Computed values

- Mn3MoS8 in R-3m: TM total magnetic moment per atom 0.83 μB/atom
- Zn5NiO6 in C2/m, shear strain of +4.5% between the [100] and [010] directions: M08-HX total magnetic moment per atom 0.17 μB/atom
- MnCu in P4/mmm, using the MnPd cell parameters: LDA (VWN) total magnetic moment per atom 0.00 μB/atom
- AuBe5-type ZrNi5 in F-43m: rMS-RPBEl total magnetic moment per atom 0.25 μB/atom
- Ti2CoPb in F-43m: DFT (LDA) total magnetic moment per atom 0.72 μB/atom
- V2HfWS8 in Pmm2, using the V2TiWS8 cell parameters: DFT (r2SCAN) total magnetic moment per atom 0.14 μB/atom
- Lu2Mn3NiGa4 in C222: DFT (r2SCAN) (remark: not the ground state) total magnetic moment per atom 1.09 μB/atom
- CrZnSn2O6 in R3: DFT (r2SCAN) total magnetic moment per atom 0.36 μB/atom
- Co2Pt2CuAl in P4mm: DFT (PBEsol) total magnetic moment per atom 0.53 μB/atom
- LiFeF6 in R-3: AK13 total magnetic moment per atom 0.38 μB/atom
- Ca2HfVSb4 in P2/m, using the Ca2HfZrSb4 cell parameters: rVV10 total magnetic moment per atom 0.20 μB/atom
- FrIrF6 in R-3: BEEF-vdW total magnetic moment per atom 0.25 μB/atom
- Pt2NiGa in P4/mmm, shear strain of +4.5% between the [001] and [100] directions: DFT (PBEsol) total magnetic moment per atom 0.09 μB/atom
- La2Co4Sb3As in Amm2: DFT (r2SCAN) total magnetic moment per atom 0.39 μB/atom
- Co3PtN in Pm-3m: LDA (VWN) total magnetic moment per atom 0.97 μB/atom
- Heusler Co2MnGa, (111) plane strained biaxially by +2%, remaining dimensions unchanged: DFT (r2SCAN) total magnetic moment per atom 1.16 μB/atom [expt.: unstrained Co2MnGa (Fm-3m): saturation moment per atom = 1.035 μB (5 K, magnetometry)]
- TbSCl in P4/nmm: DFT (PBEsol) total magnetic moment per atom 2.00 μB/atom
- Co3Ni in Pm-3m, at 4.5 GPa: DFT (LDA) total magnetic moment per atom 1.31 μB/atom
- L12 CrPt3 in Pm-3m: WC total magnetic moment per atom 0.69 μB/atom [expt.: saturation moment per atom = 0.63 μB (spontaneous magnetization)]
- CdCrF6 in R-3: r2SCAN+rVV10 total magnetic moment per atom 0.25 μB/atom
- antiperovskite Co3InN: GAM total magnetic moment per atom 0.65 μB/atom
- Mn2CoAl3 in P4/mmm: DFT (LDA) total magnetic moment per atom 0.78 μB/atom
- WHfVO6 in P312: PBEsol+SOC (remark: not the ground state) total magnetic moment per atom 0.32 μB/atom
- Ni5Ag in P4/mmm, on the lattice of Pd5Ag: hybrid DFT (HSE06) (remark: doubtful: a control may not isolate what it is meant to, or may not be quite as described) total magnetic moment per atom 0.82 μB/atom